DFT results

GeSi2O6 (C2) (-4.5% biaxial strain in the (001) plane) was studied in GLLB-SC, where its computed band gap equals 8.07 eV.
Within DFT-PBEsol, Be2MgZn2O5 (Cm) ((001) plane strained biaxially by +3%) is found to have a computed band gap of 2.32 eV.
As measured, Si0.5Ge0.5 (alloy, amorphous) has an optical gap of 1.43 eV (film, hydrogenated a-Si,Ge:H, about 50 at.% Ge, magnetron sputtered, Tauc plot). SiGe (Cm) was studied in HSE03, where its computed band gap equals 0.98 eV.
WMoO6 (Amm2) (sheared by +1.2% between the [100] and [010] axes) was studied in HSE06@PBE, where its computed band gap equals 2.88 eV.
Within RPBE, MgZn2Se3 (Imm2) (+4.5% uniaxial strain along [001], other dimensions held) is found to have a computed band gap of 1.38 eV.
Within revTPSS, HfTiSi2 (Pmc2_1) is found to have a computed band gap of 0.00 eV.
In experiments on Ge2Sb2Te5 (hexagonal, P-3m1) at ambient pressure, the optical gap is 0.5 eV. Within r2SCAN+rVV10, trigonal GST225 (pressurized to 3 GPa) is found to have a computed band gap of 0.00 eV.
Within DFT-r2SCAN, Y3Si6N11 (P4bm) (pressurized to 12 GPa) is found to have a computed band gap of 3.45 eV.
Within HSE06@PBE, NaInI2O6 (Pc) ((001) plane strained biaxially by -1.5%) is found to have a computed band gap of 1.61 eV.
Ta2Ti3Si (P6_3/mmc) was studied in DFT (LDA), where its computed band gap equals 0.00 eV.
MgZnTe2 (Cm) was studied in PBE0@PBE, where its computed band gap equals 3.11 eV.
Experimentally, Cd0.5Zn0.5S0.5Se0.5 (wurtzite, P63mc) has a band gap of 2.43 eV (film, 300 K, optical transmission). Within DFT-PBEsol, CdZnSSe (P3m1) is found to have a computed band gap of 0.73 eV.